Computed values

Q: What does LDA (VWN) give for WSSe [R3m, No. 160]?
A: The calculated lowest direct bandgap is 1.803 eV.
When WSSe (alloy, P63/mmc) is measured, the optical gap is 1.77 eV (1 layer, micro-photoluminescence peak).

Task: estimate the r²SCAN result for a (0001) surface slab of Li$_{3}$Bi (approx. thickness 8 Å, Na instead of the outermost Li).
Answer: calculated lowest direct bandgap 0.379 eV

Q: What does PBEsol+D3(BJ) give for Si$_{2}$CGe(11$\bar{2}$0) [P3m1, No. 156] (film thickness 6.9 Å) (remark: doubtful: the gap is so narrow that the bands may be crossed or inverted)?
A: The calculated lowest direct bandgap is 0.445 eV.

Q: What does HSEsol give for Al$_{3}$PAs$_{2}$(11$\bar{2}$0) [P3m1, No. 156] (film thickness 4.0 Å)?
A: The calculated lowest direct bandgap is 2.924 eV.

Q: What does HSE06@PBE give for MgZn$_{3}$O$_{4}$(010) [Cm, No. 8] (film thickness 6.6 Å)?
A: The calculated lowest direct bandgap is 3.484 eV.
Experiment gives Mg0.25Zn0.75O (alloy, wurtzite, P63mc) a band gap of 3.8 eV (film, 300 K, optical absorption).

Task: estimate the PBE+D3(BJ) result for rhombohedral Al$_{4}$C$_{3}$(11$\bar{2}$0) (film thickness 8.3 Å).
Answer: calculated lowest direct bandgap 1.198 eV

Q: What does PBE0@PBE give for SiO$_{2}$(100) [I4$_{1}$/amd, No. 141] (film thickness 5.3 Å)?
A: The calculated lowest direct bandgap is 6.789 eV.
As measured, bulk SiO2 (P42/mnm) has an optical gap of 8.75 eV (single crystal, 290 K, optical absorption threshold).

Q: What does HSE give for YInN2 [I41/amd]?
A: The calculated lowest direct bandgap is 2.553 eV.